- Ag2Cu2TiS4 in I-42m: PET-OMat-S (machine-learned potential) formation energy -0.57 eV per atom
- C4H5N3O2 in P1, at 8 GPa: HSE06+D3 calculated band gap 2.76 eV
- RbY2TlSe4 in P-6m2, biaxial ε_∥ = -1%, (11-20) plane: MACE-MPA-0 (machine-learned potential) energy relative to the unstrained cell 1.386 meV/atom, mean in-plane stress, positive in tension -0.725 GPa
- Co2Pt5Ni3 in C2/m: PBEsol lattice constant a 8.145 Å, lattice constant b 3.781 Å, lattice constant c 8.371 Å, density 16.36 g/cm³, mean distance to the nearest neighbour 2.604 Å, β of the conventional cell 92.21 °
- SnGeTe3 in P-31m: rMS-RPBEl (remark: doubtful: it includes the strain energy of another functional's geometry) formation energy -0.12 eV per atom
- Co4Ga3Ge in P4/mmm, pressurized to 10 GPa: HSE06 magnetic moment 0.39 μB per atom
- GaAl5As4Sb2 in P3m1: MACE-MPA-0 (machine-learned potential) (remark: without LO-TO splitting) highest zone-center phonon 339 cm⁻¹
- TaRuCoNi in Pmmm: AM05 magnetic moment 0.20 μB per atom
- Mo3Co2NiSi3 in P3m1: PBEsol density of states within about 0.2 eV of the Fermi level 0.607 states/eV per atom, shear modulus (Hill average) 32.41 GPa, Young's modulus (Hill average) 92.38 GPa, elastic constant C11 249.1 GPa, elastic constant C12 197.5 GPa, elastic constant C13 163.9 GPa
- ScSeTe in P-1: SevenNet-l3i5 (machine-learned potential) volume 26.8 Å³ per atom
- CO2-III in Cmce: HSE06+D3 longest distance from O to its first shell of neighbours 1.162 Å
- MgMnRu4Ga2 in P4/mmm: PBEsol formation energy -0.15 eV per atom
- AgBiS2 in R3m: PBEsol calculated band gap 1.43 eV; vs experiment: AgBiS2 (alloy, Fm-3m): band gap 0.98 eV (295 K, UV-Vis-NIR absorption)
- eriochalcite (H4CuO2Cl2): r²SCAN+D3(BJ) volume 11.8 Å³ per atom; vs experiment: volume 12.48 Å³/atom (diffraction)
- Fe7Re6 in R-3m: HSE06 calculated band gap 0.00 eV
- Bi4As2O3 in P-3m1: SevenNet-l3i5+D3(BJ) (machine-learned potential) (remark: without LO-TO splitting) highest zone-center phonon 334 cm⁻¹